DFT results

Q: What does TM give for TaNiSi (F-43m) (-1% biaxial strain in the (001) plane)?
A: The density of states within about 0.2 eV of the Fermi level is 0.695 states/eV per atom, the mean Fermi velocity is 3.965 10⁵ m/s, the energy relative to the unstrained cell is 3.184 meV/atom and the mean in-plane stress, positive in tension is -3.224 GPa.

Task: estimate the LDA (VWN) result for Ca3MgCdAl (I4/mmm).
Answer: density of states within about 0.4 eV of the Fermi level 0.663 states/eV per atom

Q: What does DFT (PBEsol) give for Ti2V3C4 (C2/m) (at 12 GPa)?
A: The density of states within about 0.2 eV of the Fermi level is 0.396 states/eV per atom.

Task: estimate the PET-OMat-S (machine-learned potential) result for body-centered tetragonal In (+3% biaxial strain parallel to (100)).
Answer: volume 27.1 Å³ per atom
In the lab, unstrained In (I4/mmm) shows a volume of 26.14 Å³/atom (diffraction).

Q: What does hybrid DFT (HSE06) give for Rb3BAs2 (No. 15) (+3.6% [001]/[010] shear strain)?
A: The calculated smallest direct gap is 2.382 eV.

Q: What does PBEsol+SOC give for ordered Mg0.5Zn0.5Y (No. 123)?
A: The density of states within about 0.2 eV of the Fermi level is 1.073 states/eV per atom and the mean Fermi velocity is 2.045 10⁵ m/s.

Task: estimate the WC result for Ca2Pt2Ga (Immm).
Answer: density of states within about 0.2 eV of the Fermi level 0.417 states/eV per atom

Task: estimate the DFT (PBEsol) result for Hf2ZrRuN4 (No. 187).
Answer: density of states within about 0.2 eV of the Fermi level 0.561 states/eV per atom

Task: estimate the PET-MAD-S 1.6 (machine-learned potential) result for Cs2GeP2 (No. 72) (-1.2% biaxial strain parallel to (100)).
Answer: volume 33.9 Å³ per atom

Task: estimate the AM05 result for B2 AuMg (Pm-3m) (+2.25% biaxial strain in the (001) plane, other dimensions held).
Answer: density of states within about 0.2 eV of the Fermi level 0.291 states/eV per atom and mean Fermi velocity 13.27 10⁵ m/s

Task: estimate the DFT (r2SCAN) result for wolframite-type MgMoO4 (at a pressure of 4 GPa).
Answer: static dielectric constant 13.9
In experiments on MgMoO4 (C2/m) at ambient pressure, the static permittivity is 7 (polycrystal, microwave measurement).

Task: estimate the DD-RSH-CAM result for Cs2Y2S3Te (P3m1) (-1.5% biaxial strain in the (0001) plane).
Answer: calculated band gap 1.98 eV

Q: What does r²SCAN+rVV10 give for TiPdNiSn (No. 216)?
A: The volume is 15.2 Å³ per atom.

Task: estimate the PBEsol0 result for Ga2AlSbTe3 (Cm).
Answer: calculated band gap 1.38 eV

Q: What does DFT (r2SCAN) give for Cd3Zn4Se7 (No. 160) (+1% biaxial strain parallel to (0001))?
A: The energy relative to the unstrained cell is 1.605 meV/atom and the mean in-plane stress, positive in tension is 1.004 GPa.

Q: What does DFT (PBEsol) give for LiCd2GaS4 (No. 121) (+1.5% biaxial strain parallel to (001))?
A: The energy relative to the unstrained cell is 1.365 meV/atom and the mean in-plane stress, positive in tension is 0.648 GPa.